Calculated properties

crystal; symmetry; method; cell volume per atom [Å³/atom]; experimental value
WMoS2Se2; P3m1, trigonal; GFN1-xTB (tight binding); 18.2; -
TlSe-type thallium indium telluride; -; PET-OMAD-S (machine-learned potential); 31.5; volume 32.28 Å³/atom (diffraction)